B4PAsSb2 (Pmm2) / PET-MAD-S 1.6 (machine-learned potential) / average volume per atom 15.2 A^3/atom
Ag3RbCl6 (Cmmm) / PBEsol / ΔE_f -0.76 eV per atom
Co3NiSi8 (Cmmm), -1.6% (001) biaxial strain / r2SCAN / D(E) averaged from about 0.4 eV below to about 0.4 eV above E_F 0.257 states/eV per atom / E_strain 7.218 meV per atom / average of the two in-plane principal stresses (tension taken as positive) -5.915 GPa
Pt3V2S5Se5 (P3m1) / rev-vdW-DF2 / D(E) averaged from about 0.4 eV below to about 0.4 eV above E_F 0.436 states/eV per atom / spin polarization near the Fermi level 62.04 % / max. atomic spin moment m_s 1.283 Bohr magnetons
CsLiWO4 (I-4) / PBEsol / computed bandgap 4.85 eV
Bi2ScZr3La4Sb2 (C2) / r2SCAN / D(E) averaged from about 0.4 eV below to about 0.4 eV above E_F 1.222 states/eV per atom
GeBiSe3 (R-3) / optPBE-vdW / orientationally averaged effective hole mass (harmonic average) 0.335 m_0
HfCa2S4 (Pbam) / PBEsol / computed bandgap 1.22 eV
GaIn4As4P (R3m) / PET-OMAD-S (machine-learned potential) / ΔE_f -0.19 eV per atom
Mg3Y2CuAu (P1) / r2SCAN / average volume per atom 23.2 A^3/atom
Pt7Ti (I4/mmm), (001) in-plane biaxial strain of +1%, no out-of-plane cell relaxation / r2SCAN / mean distance to the closest neighbouring atom 2.757 Å / shortest center-to-vertex distance in the Ti coordination polyhedron 2.742 Å / longest center-to-vertex distance in the Ti coordination polyhedron 2.809 Å
Pt5RhMg6 (Cmmm) / PET-MAD-S 1.6 (machine-learned potential) / average volume per atom 15.3 A^3/atom
NiPt4Fe5 (P4/mmm) / PBEsol / single-crystal elastic constant C13 162.2 GPa / single-crystal elastic constant C33 329.4 GPa / single-crystal elastic constant C44 127.5 GPa / max. atomic spin moment m_s 2.880 Bohr magnetons / Poisson's ratio (Hill) 0.293 / longitudinal acoustic velocity (polycrystalline average) 5.101 km s⁻¹
GaInCdGeN4 (I-4), -2% axial strain in the [100] direction / HSE06 / computed minimum direct band gap 1.842 eV / orientationally averaged effective hole mass (harmonic average) 0.401 m_0 / E_strain 2.299 meV per atom / uniaxial stress σ (positive in tension) -2.645 GPa
Zn3CdSe4 (I-42m) / Stillinger-Weber (force field) / B_0 64 GPa
Cu2MoO4 (Fd-3m) / SevenNet-l3i5 (machine-learned potential) / minimum optical phonon frequency ω_min at the Γ point (imaginary modes negative) 12.75 cm-1
TiZrSe3Te (Cm), pressurized to 3 GPa / r2SCAN+rVV10 (remark: doubtful: the average over energy may be far from the value at the Fermi level itself, and can even change the other way) / D(E) averaged from about 0.2 eV below to about 0.2 eV above E_F 0.183 states/eV per atom
Sc3CoAg2 (P4/mmm), +2.25% biaxial strain in the (001) plane, other dimensions held / PET-OMat-S (machine-learned potential) / E_strain 10.48 meV per atom / average of the two in-plane principal stresses (tension taken as positive) 3.840 GPa
AlGaScN3 (P3m1) / PBEsol / computed minimum direct band gap 1.955 eV
Ga2TeSe (P3m1) / vdW-DF (remark: doubtful: the gap is so narrow that the bands may be inverted) / CBM effective mass 0.09 m_0
α-PbO2-type SnO2, +2.4% axial strain in the [001] direction / PBEsol / threshold energy for strong absorption (10 per micrometer) 3.309 eV / spectral reflectance at 589 nm 15.51 % / refractive index n (λ = 589 nm) 2.280 / imaginary refractive index (589 nm) 0.189 / refractive index n (λ = 193 nm) 2.260 / imaginary refractive index (193 nm) 0.798; vs experiment: unstrained SnO2 (rutile, P42/mnm): refractive index = 2 (approximate)
Y6Ag4AlGa (C2/m), +2.4% biaxial strain in the (010) plane / PBEsol / average volume per atom 23.5 A^3/atom
MnSi (Pm-3m) / SCAN / average volume per atom 10.5 A^3/atom; vs experiment: MnSi (P213): volume = 11.82 Å³/atom (diffraction)
body-centered cubic Ta / r2SCAN / average volume per atom 18.0 A^3/atom; vs experiment: volume = 18.01 Å³/atom (diffraction)
VWNb2O8 (Cmmm) / r2SCAN (remark: not the ground state) / magnetic moment 0.24 μB per atom
Cr6Fe7 (R-3m), -1% (0001) biaxial strain / PBEsol / magnetic moment 0.22 μB per atom
SnRhS (P2_1/c) / r2SCAN / optical transition energy (median) 2.376 eV
BeCd5Se4Te2 (P3m1) / TPSSh / computed minimum direct band gap 0.925 eV
NiPd5Si3 (I-4m2), -1.5% uniaxial strain along [100], other dimensions held / r2SCAN+rVV10 / D(E) averaged from about 0.2 eV below to about 0.2 eV above E_F 0.462 states/eV per atom / E_strain 2.812 meV per atom / uniaxial stress σ (positive in tension) -3.980 GPa
Ni5V (C2/m) / HSE06 / computed bandgap 0.00 eV
Sc2Hf5ZrN8 (I4/mmm), at 4 GPa / PBEsol / D(E) averaged from about 0.4 eV below to about 0.4 eV above E_F 0.278 states/eV per atom
C7H13Cl2N (P2_12_12_1) / PET-OMAD-S+D3(BJ) (machine-learned potential) / average volume per atom 8.8 A^3/atom; vs experiment: volume = 9.96 Å³/atom (293 K, diffraction)